First-principles data

With r²SCAN, we obtain for Sr2AgO2Br (R-3m, no. 166) a theoretical VBM–CBM gap of 3.25 eV. Calculations on Fr2MoOI5 (I4mm, no. 107) with PBEsol+U (remark: not the ground state) yield a mean atomic volume of 41.3 A^3/atom. With r²SCAN, we obtain for Cd3Mg3S4Se2 (P3m1, no. 156) a lowest q = 0 optical phonon frequency ν_opt (minus sign if imaginary) of 27.92 cm-1. Calculations on Sr2CaS3 (P-3m1, no. 164) with PBEsol yield a mean atomic volume of 25.1 A^3/atom. With LDA, we obtain for TaAlPt4 (F-43m, no. 216) (remark: doubtful: it includes the strain energy of another functional's geometry) an enthalpy of formation of -0.20 eV per atom. Calculations on Ga3AlN3Sb (Amm2, no. 38) with r²SCAN yield a density of electronic states g(E) within roughly 0.2 eV on either side of the Fermi level of 0.150 states/eV per atom. With AM05+U, we obtain for CuCrO2 (Cmcm) (at 4.5 GPa) a magnetic moment per atom of 0.00 μB per atom. Calculations on ilmenite NiTiO3 (+3% uniaxial strain along [1-100]) with rigid-ion Morse (force field) (remark: not the ground state) yield a mean atomic volume of 10.5 A^3/atom. Experiment gives unstrained NiTiO3 (R-3) a volume of 10.08 Å³/atom (diffraction).